YCuAl (P-62m): theory against experiment

Lattice constant a
- calculated, r²SCAN: 7.155 Å
- calculated, PBEsol: 6.985 Å
- experiment: 7.046 Å (hexagonal ZrNiAl type, 300 K, powder XRD)

Lattice constant c
- calculated, PBEsol: 3.844 Å
- calculated, r²SCAN: 3.858 Å
- experiment: 4.03 Å (Fe2P type)